Calculated properties

Calculations on Zr6Ag7F31 (R-3) (+1% uniaxial strain along [11-20], other dimensions held) with DFT (PBEsol) yield an electron effective mass of 0.68 electron masses.
With DFT (r2SCAN), we obtain for Ti4Bi2NaCsO12 (Amm2) a formation energy of -2.63 eV per atom.
Calculations on ordered Pt3In0.5Al0.5 (P4/mmm) with HSEsol yield a density of states within about 0.2 eV of the Fermi level of 0.536 states/eV per atom.
Calculations on Hg2Mg3Se2Te3 (Imm2) with DFT (PBEsol) yield an electron effective mass of 0.10 electron masses.
With OFR2, we obtain for In2Al4As5Bi (P3m1) (-1.5% biaxial strain in the (0001) plane) a volume of 25.2 Å³ per atom.
Calculations on NiS2O7 (P-1) with PET-OMat-S (machine-learned potential) yield a lowest optical phonon at the zone centre (negative if imaginary) of 62.75 cm⁻¹.
Calculations on Pt2Si (I4/mmm) (+2% uniaxial strain along [110], other dimensions held) with DFT (PBEsol) yield a density of states within about 0.2 eV of the Fermi level of 0.276 states/eV per atom, a mean Fermi velocity of 9.628 10⁵ m/s, an energy relative to the unstrained cell of 8.105 meV/atom and a uniaxial stress, positive in tension of 8.130 GPa.
Calculations on CHBr3 (P63) (at 3 GPa) with GLLB-SC (remark: doubtful) yield a hole mass (harmonic mean over directions) of 1.106 m_e.
With PET-OMat-S (machine-learned potential), we obtain for Cu7Ni5 (P3m1) (-1.2% biaxial strain in the (0001) plane) a volume of 11.1 Å³ per atom.
With PET-MAD-S 1.6 (machine-learned potential), we obtain for HgAu2SiSe3Te (Cm) (remark: doubtful: it relaxed to a cell whose proportions differ from the given one's by over 8%) a shear modulus (Hill average) of 11.00 GPa, a Young's modulus (Hill average) of 28.86 GPa, a Poisson's ratio (Hill average) of 0.312, a longitudinal speed of sound in a polycrystal of 2.294 km/s, a transverse speed of sound in a polycrystal of 1.199 km/s and an elastic Debye temperature of 133.5 K.
Calculations on InPt6Ni (P4/mmm) with MACE-MPA-0 (machine-learned potential) yield a volume of 15.6 Å³ per atom.
Calculations on RhPdIn2 (P4/mmm) (started as P4/mmm (form 1)) with HISS yield a calculated band gap of 0.00 eV.
Calculations on PdIr2Si2 (P4/mbm) with rMS-RPBEl (remark: doubtful: it includes the strain energy of another functional's geometry) yield a formation energy of -0.55 eV per atom.
Calculations on BiGa2Sr2 (Cmmm) with DFT (r2SCAN) yield a density of 5.907 g/cm³, a mean distance to the nearest neighbour of 2.967 Å, a lattice constant a of 4.311 Å, a lattice constant b of 14.92 Å, a lattice constant c of 4.578 Å and a mean distance from the Ga site to its 9 nearest neighbours of 3.160 Å.
Calculations on Y4C3 (I-43d) (at 3 GPa) with GW (G0W0 from HSE06) yield a calculated band gap of 0.95 eV.
Calculations on KRbS (Pnma) with DFT (PBEsol) yield a volume of 31.5 Å³ per atom.
Calculations on Ca6SiGeO2 (P4/mmm) with HISS yield a calculated band gap of 0.70 eV. Experimentally, Ca6SiGeO2 (alloy, Pnma) has a band gap of 0.84 eV (diffuse reflectance).
Calculations on La4As2SbBi (P2/m) (+2.4% uniaxial strain along [100]) with DFT (r2SCAN) yield a longest distance from As to its first shell of neighbours of 3.180 Å and a mean transverse strain of -0.658 %.
With vdW-DF-C09, we obtain for Cs4HClBr2 (P2/m) a formation energy of -1.81 eV per atom.
With DFT (PBEsol), we obtain for Hf2Ti2PdCu (Cmmm) (-3.6% biaxial strain in the (001) plane) a volume of 16.4 Å³ per atom.
Calculations on Pd2Co (Immm) (spins up-down-up-down) with DFT (PBEsol) yield a mean distance to the nearest neighbour of 2.620 Å.
Calculations on Ag2NaGeSi (I4mm) with DFT (PBEsol) yield a density of states within about 0.2 eV of the Fermi level of 0.415 states/eV per atom.
Calculations on PdS (P63/mmc) with DFT (PBEsol) yield a volume of 15.7 Å³ per atom. When PdS (P42/m) is measured, the volume is 17.07 Å³/atom (diffraction).
With DFT (PBEsol), we obtain for Sc2Ba2O5 (P4/mmm) (at 3 GPa) (remark: doubtful) a hole mass (harmonic mean over directions) of 1.093 m_e.
Calculations on Co4Ni3 (I4/mmm) with MACE-MPA-0 (machine-learned potential) yield an elastic constant C11 of 155.6 GPa, an elastic constant C12 of 261.1 GPa, an elastic constant C13 of 179.9 GPa, an elastic constant C33 of 277.1 GPa and an elastic constant C44 of 142.7 GPa.
With r2SCAN+D3(BJ), we obtain for C14H8S2 (P21/c) (at 8 GPa) an electron effective mass of 1.11 electron masses.
Calculations on C18H12N2S2 (P-1) with r2SCAN+D3(BJ) yield a lattice constant b of 7.539 Å, a lattice constant c of 12.71 Å, a density of 1.507 g/cm³, a mean distance to the nearest neighbour of 1.182 Å, a shortest distance from S to its first shell of neighbours of 1.665 Å and a longest distance from S to its first shell of neighbours of 1.665 Å.
With hybrid DFT (HSE06), we obtain for delafossite copper(I) ferrite (R-3m) a magnetic moment of 1.25 μB per atom. As measured, CuFeO2 (R-3m) has a saturation moment per atom of 1.25 μB (delafossite, rhombohedral, powder, in a saturating field, 8 K, pulsed-field magnetization).
With DFT (r2SCAN), we obtain for AgCa2 (P-62m) an energy relative to the I4/mcm structure of 0.5 meV/atom.
Calculations on C3H9Br2IO (C2/c) with hybrid DFT (HSE06) yield a formation energy of -0.30 eV per atom.
With SevenNet-0 (machine-learned potential), we obtain for Ni5PtPd4 (C2/m) (remark: without LO-TO splitting) a highest zone-center phonon of 219 cm⁻¹.
Calculations on barium lithium orthosilicate (Li2BaSiO4) (I-42m) (+2% biaxial strain in the (100) plane, other dimensions held) with hybrid DFT (HSE06) yield a calculated band gap of 6.20 eV.